Calculated properties

Q: What does DFT-PBEsol give for Na$_2$Mo$_2$O$_7$ (disodium dimolybdate) [P$\bar{1}$]?
A: The average volume per atom is 14 Å^3/atom.

Q: What does DFT-PBEsol give for Pb$_3$SnCd$_2$Se$_6$ [P$\bar{3}$m1]?
A: The average volume per atom is 26 Å^3/atom.

Q: What does r2SCAN+rVV10 give for GeSc2S2Te2 [Imm2] (+0.75% uniaxial strain along [010])?
A: The average volume per atom is 25 Å^3/atom.

Task: estimate the DFT-PBEsol result for RuMo$_4$Ni [P3m1] (at 7.5 GPa).
Answer: average volume per atom 14 Å^3/atom

Task: estimate the r2SCAN+D3(BJ)-ATM result for YGaSnSi [P4/mmm] (+2% biaxial strain in the (110) plane).
Answer: average volume per atom 21 Å^3/atom

Q: What does DFT (r2SCAN) give for Sr2NiH4 [I4/mmm]?
A: The average volume per atom is 14 Å^3/atom.

Task: estimate the DFT (r2SCAN) result for Nb3Ni4 [I4/mmm].
Answer: average volume per atom 14 Å^3/atom

Task: estimate the SevenNet-l3i5 (machine-learned potential) result for CoIrSi [P6$_3$/mmc].
Answer: average volume per atom 12 Å^3/atom

Q: What does PET-MAD-S 1.6+D3(BJ) (machine-learned potential) give for CsK$_2$Cl$_3$ [P$\bar{3}$m1]?
A: The average volume per atom is 34 Å^3/atom.

Task: estimate the DFT-PBEsol result for LiNbO3-type TiMnO$_3$ (at 5 GPa).
Answer: average volume per atom 10 Å^3/atom
In experiments on TiMnO3 (R-3) at ambient pressure, the volume is 10.89 Å³/atom (diffraction).

Task: estimate the MACE-MPA-0 (machine-learned potential) result for Zr$_5$TiGa$_2$C$_2$ [Amm2].
Answer: average volume per atom 17 Å^3/atom

Task: estimate the HISS+SOC result for Sc4RuPd2Zn [R-3m].
Answer: average volume per atom 18 Å^3/atom

Task: estimate the PET-OMat-S (machine-learned potential) result for ZrPtSi3 [P2/m].
Answer: average volume per atom 17 Å^3/atom

Q: What does hybrid DFT (HSE06) give for Sc3Ni4Zn2 [C2/m]?
A: The average volume per atom is 15 Å^3/atom.

Task: estimate the mBEEF result for Ir$_2$PtNi [P4/mmm].
Answer: average volume per atom 13 Å^3/atom

Q: What does DFT-PBEsol give for Y$_2$Ge$_3$Si$_2$ [C2/m]?
A: The average volume per atom is 19 Å^3/atom.

Task: estimate the HSE06+D3 result for C$_3$H$_3$N$_7$O$_3$ [P$\bar{1}$] (+0.8% biaxial strain in the (100) plane).
Answer: average volume per atom 11 Å^3/atom
In experiments on unstrained C3H3N7O3 (P-1), the volume is 10.86 Å³/atom (150 K, diffraction).

Q: What does LAK give for cubic antiperovskite Ca3GeO [Pm-3m]?
A: The average volume per atom is 21 Å^3/atom.
Measurements on it find a volume of 21.14 Å³/atom (diffraction).

Q: What does hybrid DFT (HSE06) give for CsO2Cl [Cmcm] (-1.5% biaxial strain in the (100) plane)?
A: The average volume per atom is 24 Å^3/atom.

Task: estimate the PET-OMAD-S (machine-learned potential) result for Pd$_5$SnGe [P4/mmm].
Answer: average volume per atom 16 Å^3/atom

Task: estimate the rVV10 result for P (elemental phosphorus) [R$\bar{3}$m] (-1.2% uniaxial strain along [0001]).
Answer: average volume per atom 25 Å^3/atom
In experiments on unstrained P (Cmce), the volume is 19.03 Å³/atom (293 K, diffraction).

Q: What does rVV10 give for C$_{10}$H$_{10}$I$_2$N$_2$Pd [C2/m] (remark: doubtful: the cell isn't fully relaxed)?
A: The average volume per atom is 13 Å^3/atom.
Measurements on it find a volume of 13.68 Å³/atom (293 K, diffraction).

Q: What does DFT-PBEsol give for Hg$_2$Sn$_2$AsSb$_3$ [Amm2]?
A: The average volume per atom is 33 Å^3/atom.

Task: estimate the DFT-PBEsol result for Ni3HgAlGa [Pmmm] (-1% biaxial strain in the (001) plane).
Answer: average volume per atom 13 Å^3/atom

Q: What does MACE-MPA-0 (machine-learned potential) give for NiPd$_3$InBi [P3m1]?
A: The average volume per atom is 17 Å^3/atom.

Q: What does r2SCAN+D3(BJ) give for C$_{12}$H$_4$F$_4$I$_2$O$_2$ [P$\bar{1}$]?
A: The average volume per atom is 14 Å^3/atom.
When C12H4F4I2O2 (P-1) is measured, the volume is 14.75 Å³/atom (296 K, diffraction).

Task: estimate the DFT-PBEsol result for BaLa$_2$Hg$_4$ [Immm].
Answer: average volume per atom 29 Å^3/atom

Task: estimate the SevenNet-l3i5 (machine-learned potential) result for Co$_2$Cu$_3$In$_5$ [P3m1] (at 12 GPa).
Answer: average volume per atom 16 Å^3/atom

Q: What does DFT (r2SCAN) give for HfVF$_6$ [I4/mmm]?
A: The average volume per atom is 17 Å^3/atom.
As measured, HfVF6 (Fm-3m) has a volume of 16.25 Å³/atom (diffraction).

Task: estimate the DFT (r2SCAN) result for Al$_2$Ti$_2$O$_7$ [Fd$\bar{3}$m].
Answer: average volume per atom 10 Å^3/atom

Task: estimate the DFT-PBEsol result for BaMgSeSO$_8$ [R3] (at 7.5 GPa).
Answer: average volume per atom 12 Å^3/atom

Q: What does DFT-PBEsol give for Ni$_6$Se [R$\bar{3}$m]?
A: The average volume per atom is 11 Å^3/atom.